DFT results

GaSrSiH (P3m1) / MS2 / average electron effective mass 0.28 m₀
ZnSn2SSe2 (Cmc21) / GW (G0W0@r²SCAN) / theoretical direct gap E_g,dir 2.160 eV
AlPdZr (Imma) / PET-MAD-S 1.6 (machine-learned potential) / modulus of rigidity (Hill average) 84.06 GPa / modulus of elasticity (Hill average) 210.0 GPa / Hill-averaged Poisson ratio 0.249 / speed of sound (longitudinal, polycrystalline) 5.852 km s⁻¹ / transverse elastic wave velocity in the polycrystal 3.382 km s⁻¹ / θ_D^el 435.4 K
Co4NbB2 (Cmmm), no spin / PBEsol / theoretical E_gap 0.00 eV
BiTiBaNaO6 (F-43m), +0.5% biaxial strain in the (001) plane / HSE06 / volume 13.2 Å^3/atom
MgCu6Ge (Amm2) / PET-OMat-S (machine-learned potential) / modulus of rigidity (Hill average) 31.82 GPa / modulus of elasticity (Hill average) 87.29 GPa / highest Γ-point phonon frequency of the simulation cell 311.6 cm^-1 / total energy with respect to the P4/mmm-ordered phase 2.519 meV atom⁻¹ / Hill-averaged Poisson ratio 0.371 / speed of sound (longitudinal, polycrystalline) 4.512 km s⁻¹
C10H14MgN4O8 (P-1), at 3 GPa / PET-MAD-S 1.6+D3(BJ) (machine-learned potential) / volume 8.0 Å^3/atom [experimental value: C10H14MgN4O8 (P-1) at ambient pressure: volume 9.69 Å³/atom (293 K, diffraction)]
CrCs2ClBr5 (I4mm), spins ferromagnetic / HSEsol / magnetization M 0.22 μB per atom